BLYP gives CaCu2SiS4 in I-42m (under uniaxial strain of -0.8% in the [100] direction) a volume per atom of 21 Å³ per atom.
HSE06+BSE predicts that Cs2TaSCl5 in I4mm has an EB of the lowest-lying direct exciton of 2.061 eV and a lowest optically allowed excitonic transition energy of 2.352 eV.
HSE06+D3(BJ) predicts that MgNbVO2F8 in Cm (+3.6% [100] uniaxial strain, lateral dimensions fixed) has a lowest ω_opt(Γ) (< 0 if imaginary) of 55.08 cm^-1.
r²SCAN predicts that CsIrTe2 in R-3m (under uniaxial strain of +2.25% in the [0001] direction) has a lowest ω_opt(Γ) (< 0 if imaginary) of 45.78 cm^-1, a direction-averaged optical dielectric constant of 10.71 and a long-wavelength refractive index n∞ averaged over polarisation directions of 3.273.
rVV10 gives SiBiTe3 in R-3 a lowest ω_opt(Γ) (< 0 if imaginary) of 27.95 cm^-1.
r²SCAN predicts that Hg3Zn3S4Te2 in Cm has a formation enthalpy of -0.5 eV atom⁻¹.
PET-OMAD-S (machine-learned potential) gives MgCdZnSe3 in Cm a K0 of 52 GPa.
GGA-PBEsol gives La2CrCoO6 in R-3 a largest atomic spin magnetic moment of 2.244 μB.
In the lab, CdTe (F-43m) shows a highest zone-centre phonon of 141 cm⁻¹ (Raman scattering). Stillinger-Weber (force field) predicts that cinnabar-type cadmium telluride (remark: without LO-TO splitting) has a maximum zone-center phonon frequency (no LO-TO splitting) of 143 cm^-1.
r²SCAN predicts that PbRuTeO6 in P312 (biaxial ε∥ = -2%, (0001) plane) (remark: without LO-TO splitting) has a maximum zone-center phonon frequency (no LO-TO splitting) of 663 cm^-1.
r²SCAN gives PbSn4SeTe4 in I4mm (remark: without LO-TO splitting) a maximum zone-center phonon frequency (no LO-TO splitting) of 148 cm^-1.
GGA-PBEsol gives AuFe2Zn in P4/mmm (remark: without LO-TO splitting) a maximum zone-center phonon frequency (no LO-TO splitting) of 252 cm^-1.
rVV10 gives ordered InSe0.25S0.75 in Cm (+1% biaxial strain parallel to (100), zero out-of-plane strain) a total energy per atom referenced to zero strain of 1.529 meV atom⁻¹ and a mean in-plane stress (negative in compression) of 0.842 GPa.
HSE predicts that V2TaNbC4 in Pmmm has a formation enthalpy of -0.6 eV atom⁻¹.
r²SCAN predicts that ordered Ga0.8In0.2Sb in Imm2 has a theoretical Eg of 0.2 eV.
GGA-PBEsol gives NiCu2 in I4/mmm (on the lattice of PdCu2) an in-plane ρλ product of 9.593 10⁻¹⁶ Ω m² and a c-axis resistivity–mean free path product of 9.354 10⁻¹⁶ Ω m².
GGA-PBEsol predicts that Zn3Y6Al2In in Immm has a Debye temperature from elastic constants of 316.0 K.
r²SCAN predicts that NaSrCaInBr6 in R3 has a formation enthalpy of -2.0 eV atom⁻¹.
r²SCAN predicts that Zn5S4Se in I-4 has a volume per atom of 20 Å³ per atom.
B3LYP predicts that NS2 in Im-3 has a theoretical smallest valence-to-conduction band gap at the same k-point of 1.364 eV.
GGA-PBEsol predicts that CsZnI3 in Cmc21 (pressure: 1.5 GPa) has a lowest ω_opt(Γ) (< 0 if imaginary) of 20.24 cm^-1, a direction-averaged optical dielectric constant of 4.410 and a long-wavelength refractive index n∞ averaged over polarisation directions of 2.100.
r2SCAN+D4 predicts that InGa3Al2N6 in P3m1 has a theoretical smallest valence-to-conduction band gap at the same k-point of 1.504 eV.
HSE gives ordered SnSb1.5As1.5 in Fmm2 a density of states N(E) averaged over approximately EF ± 0.4 eV of 0.341 states/eV per atom and a highest zone-center phonon frequency of the computed cell of 188.1 cm^-1.
GGA-PBEsol gives BaZnIn3 in I4mm a volume per atom of 26 Å³ per atom.
MS1 predicts that Sr2ZnO2ClBr in I4mm has a volume per atom of 20 Å³ per atom.
In experiments on TiRu (Pm-3m), the band gap is 0 eV (B2, a metal, no gap). GW (G₀W₀@PBEsol) predicts that CsCl-type TiRu has a theoretical Eg of 0.0 eV.
As measured, unstrained CdS (P63mc) has a static permittivity of 8.9 (300 K). r2SCAN+D3(BJ)-ATM gives wurtzite cadmium sulphide in P63mc (under uniaxial strain of +1% in the [0001] direction) a total (electronic + ionic) dielectric constant of 9.
SCAN gives Zr2W3N5 in P-6m2 a density of states N(E) averaged over approximately EF ± 0.2 eV of 0.255 states/eV per atom.
In the lab, PtBi2 (Pa-3) shows a Debye temperature of 199 K (cubic beta phase, single crystal, calorimetric, relaxation calorimetry). PET-OMAD-S (machine-learned potential) predicts that pyrite-type platinum dibismuthide has a polycrystalline P-wave velocity of 3.043 km s⁻¹, an isotropic aggregate VS of 1.427 km s⁻¹ and a Debye temperature from elastic constants of 163.0 K.
r2SCAN+SOC gives Rb2HfCl2I4 in C2/m (remark: doubtful) a directionally averaged hole effective mass (harmonic mean) of 1.494 m₀.
Experiment gives Cd0.25Zn0.75Se (alloy, F-43m) a band gap of 2.46 eV (film, 15 K, photoluminescence). HSE predicts that ordered Cd0.25Zn0.75Se in R3m has a theoretical smallest valence-to-conduction band gap at the same k-point of 1.861 eV.
optB88-vdW gives L1₁-ordered PtCu (biaxial ε∥ = +4.5%, (11-20) plane) a volume per atom of 15 Å³ per atom.